{"compound": "tetragonal magnesium sulfate", "space_group": "#82", "system": "ε_[001] = +1%, uniaxial", "experiment": "unstrained MgSO4 (Pnma): highest zone-centre phonon 1256 cm⁻¹ (powder, Raman spectroscopy)", "method": "r2SCAN", "remark": "without LO-TO splitting", "highest optical phonon frequency at Γ [cm^-1]": 1125}
{"compound": "rhombohedral Mg7S3SeTe3", "space_group": "#160", "method": "PBEsol", "remark": "without LO-TO splitting", "highest optical phonon frequency at Γ [cm^-1]": 380}
{"compound": "orthorhombic BiNO2F6", "space_group": "#65", "system": "P = 1.5 GPa", "method": "SevenNet-l3i5+D3(BJ) (machine-learned potential)", "remark": "without LO-TO splitting", "highest optical phonon frequency at Γ [cm^-1]": 2497}
{"compound": "MgBeGe2As4", "space_group": "I-4", "method": "PBEsol", "remark": "without LO-TO splitting", "highest optical phonon frequency at Γ [cm^-1]": 483}
{"compound": "tetragonal Al3Ru4W", "space_group": "#123", "method": "PBEsol", "remark": "without LO-TO splitting", "highest optical phonon frequency at Γ [cm^-1]": 369}
{"compound": "TaV2C", "space_group": "Cmcm", "method": "SevenNet-l3i5 (machine-learned potential)", "remark": "without LO-TO splitting", "highest optical phonon frequency at Γ [cm^-1]": 549}
{"compound": "trigonal Ti2ZrTe6", "space_group": "#162", "method": "LDA", "remark": "without LO-TO splitting", "highest optical phonon frequency at Γ [cm^-1]": 261}
{"compound": "Zn2SiO4-III", "space_group": "Pnma", "method": "HSE06", "remark": "without LO-TO splitting", "highest optical phonon frequency at Γ [cm^-1]": 1036}
{"compound": "tetragonal Cu2RuV", "space_group": "#123", "method": "PBEsol", "remark": "without LO-TO splitting", "highest optical phonon frequency at Γ [cm^-1]": 267}
{"compound": "rhombohedral CuGeAsS", "space_group": "#160", "method": "PET-MAD-S 1.6 (machine-learned potential)", "remark": "without LO-TO splitting", "highest optical phonon frequency at Γ [cm^-1]": 373}
{"compound": "orthorhombic Au2RaBr6", "space_group": "#71", "system": "constrained to the RaAu2Cl6 lattice", "method": "PET-MAD-S 1.6 (machine-learned potential)", "remark": "without LO-TO splitting", "highest optical phonon frequency at Γ [cm^-1]": 270}
{"compound": "monoclinic ordered In2Se2.5S0.5", "space_group": "#6", "system": "constrained to the Sc4Se5S lattice", "method": "PET-MAD-S 1.6 (machine-learned potential)", "remark": "without LO-TO splitting", "highest optical phonon frequency at Γ [cm^-1]": 307}
{"compound": "tetragonal AuPt5", "space_group": "#123", "method": "EAM (force field)", "remark": "without LO-TO splitting", "highest optical phonon frequency at Γ [cm^-1]": 147}
{"compound": "VS2", "space_group": "R-3m", "system": "+1.6% biaxial strain in the (0001) plane", "experiment": "unstrained VS2 (P-3m1): highest zone-centre phonon 390 cm⁻¹ (powder, 5 K, far-infrared absorption in a CsI pellet)", "method": "HSE06+D3(BJ)", "remark": "without LO-TO splitting", "highest optical phonon frequency at Γ [cm^-1]": 459}
{"compound": "L12 Ni3Mn", "system": "(001) in-plane biaxial strain of -0.8%", "method": "MACE-MPA-0 (machine-learned potential)", "remark": "without LO-TO splitting", "highest optical phonon frequency at Γ [cm^-1]": 269}
{"compound": "HfZrSnSe6", "space_group": "P312", "system": "-0.5% biaxial strain in the (0001) plane", "method": "r²SCAN+D3(BJ)", "remark": "without LO-TO splitting", "highest optical phonon frequency at Γ [cm^-1]": 244}
{"compound": "RhMn", "space_group": "Pm-3m", "system": "on the lattice of RhGa", "method": "SOGGA11", "remark": "without LO-TO splitting", "highest optical phonon frequency at Γ [cm^-1]": 210}
{"compound": "cubic Mo4NbTi", "space_group": "#216", "method": "HSE06", "remark": "without LO-TO splitting", "highest optical phonon frequency at Γ [cm^-1]": 372}
{"compound": "monoclinic InY5N6", "space_group": "#10", "system": "ε_biax = +2.4% in the (010) plane, all other strains zero", "method": "PBEsol", "remark": "without LO-TO splitting", "highest optical phonon frequency at Γ [cm^-1]": 534}
{"compound": "orthorhombic BSeCl", "space_group": "#38", "system": "ε_[010] = +2%, uniaxial", "method": "r²SCAN+D3(BJ)", "remark": "without LO-TO splitting", "highest optical phonon frequency at Γ [cm^-1]": 991}
{"compound": "Cd4SSeTe2", "space_group": "P-42m", "method": "r2SCAN", "remark": "without LO-TO splitting", "highest optical phonon frequency at Γ [cm^-1]": 239}
{"compound": "La3YAs4", "space_group": "Cmmm", "method": "HSE06", "remark": "without LO-TO splitting", "highest optical phonon frequency at Γ [cm^-1]": 185}
{"compound": "rhombohedral CuMn2Y", "space_group": "#160", "method": "r2SCAN", "remark": "without LO-TO splitting", "highest optical phonon frequency at Γ [cm^-1]": 335}
{"compound": "tetragonal Ga2CuTa", "space_group": "#123", "method": "PET-OMAD-S (machine-learned potential)", "remark": "without LO-TO splitting", "highest optical phonon frequency at Γ [cm^-1]": 226}